{"formula": "InAuPdLa", "sg": "R3m", "case": "(11-20) slab, 7.1 Å thick layer", "xc": "DFT-PBEsol", "density of states N(E) averaged over approximately EF ± 0.2 eV [states/eV per atom]": 0.609}
{"formula": "RuCo2Ni2Al5", "sg": "Amm2", "case": "(010) surface, 4.0 Å film", "xc": "DFT-HSE06", "calculated bandgap [eV]": 0.0}
{"formula": "Cs2TaSI5", "sg": "I4mm", "case": "Br substituting for S, 1 in 4", "xc": "DFT-r2SCAN", "substitutional energy [eV]": -0.2}
{"formula": "Th₂NSbO", "sg": "I-4m2", "case": "(100) slab, 6.0 Å thick layer", "xc": "MACE-MPA-0 (machine-learned potential)", "surface energy γ [J m-2]": 1.1}
{"formula": "clausthalite (PbSe)", "case": "neutral Ar interstitial defect, 32-atom supercell, Pb-rich conditions", "xc": "BEEF-vdW", "remark": "doubtful: it includes the strain energy of another functional's geometry", "defect formation energy [eV]": 3.7}
{"formula": "In2GaN3", "sg": "Cc", "case": "neutral O interstitial, 36-atom cell, from the pure elements", "xc": "MACE-MPA-0 (machine-learned potential)", "defect formation energy [eV]": 0.5}
{"formula": "Bi₄AuAg₃Sr₄", "sg": "P-43m", "xc": "DFT-r2SCAN", "ΘD (elastic) [K]": 166.2}
{"formula": "delta-Pd2Al3", "sg": "P-3m1", "case": "(10-10) surface, 7.3 Å film", "xc": "DFT-r2SCAN", "electron work function [eV]": 4.6}
{"formula": "CuAgAuY₃Mg₃", "sg": "P3", "case": "neutral interstitial Ag, supercell of 27 atoms", "xc": "BEEF-vdW", "density of states N(E) averaged over approximately EF ± 0.4 eV [states/eV per atom]": 0.734}
{"formula": "Cu₂NiMn", "sg": "I4/mmm", "case": "(100) slab, 7.0 Å thick layer", "xc": "DFT-HSE06", "magnetic moment [μB per atom]": 1.2}
{"formula": "MoWS₃Se", "sg": "Pmn2₁", "case": "two-dimensional crystal, 3-layer", "xc": "r2SCAN+D3(BJ)", "me* [m_e]": 0.40}
{"formula": "TiS", "sg": "P-6m2", "case": "S-site N, on 1 of 18 sublattice sites", "xc": "HISS", "density of states N(E) averaged over approximately EF ± 0.4 eV [states/eV per atom]": 0.163}
{"formula": "Cu₃Ag", "case": "(110) thin film, slab thickness ca. 8 Å, Miller indices {100} in the underlying cubic lattice, Pt substitution at the outermost Ag positions", "xc": "SOGGA", "electron work function [eV]": 4.9}
{"formula": "RhLiKF₆", "sg": "P312", "case": "neutral H interstitial defect, supercell of 27 atoms", "xc": "DFT-r2SCAN", "maximum host-atom displacement Δr_max [Å]": 0.718}
{"formula": "CoMnB₂", "sg": "Pmc2₁", "case": "(010) slab, 4.0 Å thick layer", "xc": "DFT-r2SCAN", "avg. NN distance rNN [Å]": 1.876, "z_max − z_min of the slab's atomic positions [Å]": 2.840, "shortest interatomic distance [Å]": 1.655}
{"formula": "Ba2Ag4Sn3Ge", "sg": "Amm2", "xc": "DFT-PBEsol", "density of states N(E) averaged over approximately EF ± 0.4 eV [states/eV per atom]": 0.375, "isotropic shear modulus μ (Hill approximation) [GPa]": 28.66, "Young's modulus (Voigt–Reuss–Hill average) [GPa]": 74.29, "maximum zone-centre phonon frequency ω_max of the modelled cell [1/cm]": 200.4, "alloy formation enthalpy from the I4/mmm parent compounds BaAg₂Sn₂ and BaAg₂Ge₂ [meV atom⁻¹]": -4.965, "Poisson's ratio (Hill)": 0.296}
{"formula": "HfNi2Ga", "sg": "Fm-3m", "expt.": "volume = 13.81 Å³/atom (diffraction)", "xc": "DFT-r2SCAN", "volume per atom [Å^3/atom]": 14}
{"formula": "MoCs₂OBr₅", "sg": "I4mm", "case": "(100) slab, 7.5 Å thick layer", "xc": "DFT-HSE06", "calculated bandgap [eV]": 2.7}
{"formula": "Ga3AlAs2Sb2", "sg": "Cm", "case": "(010) surface, 4.2 Å film", "xc": "DFT-r2SCAN", "avg. NN distance rNN [Å]": 2.455, "z_max − z_min of the slab's atomic positions [Å]": 2.917, "shortest interatomic distance [Å]": 2.392}
{"formula": "W₃NbS₃Se₅", "sg": "Pm", "case": "neutral Se vacancy defect (site 4 of 5), 24-atom cell, μi = μi(pure element)", "xc": "PET-OMat-S (machine-learned potential)", "remark": "doubtful: it includes the strain energy of another functional's geometry", "defect formation energy [eV]": 3.0}
{"formula": "Al₄AsSb₃", "sg": "P3m1", "xc": "MACE-MPA-0 (machine-learned potential)", "remark": "without LO-TO splitting", "maximum zone-center phonon frequency (no LO-TO splitting) [1/cm]": 314}
{"formula": "KMnCl3", "sg": "P21/m", "xc": "HISS", "remark": "not the ground state", "calculated bandgap [eV]": 5.7}
{"formula": "AlIn₂AsSb₂", "sg": "Pm", "case": "neutral antisite In on the Al sublattice (next to 2 As and 2 Sb), supercell of 24 atoms", "xc": "DFT-HSE06", "calculated max. energy gap near EF [eV]": 0.484, "calculated E_LUMO − E_HOMO [eV]": 0.484}
{"formula": "Nb2PtPd9", "sg": "P4/mmm", "case": "neutral Pt-on-Nb antisite, 24-atom cell, from the pure elements", "xc": "DFT-r2SCAN", "remark": "doubtful", "defect formation energy [eV]": 1.4}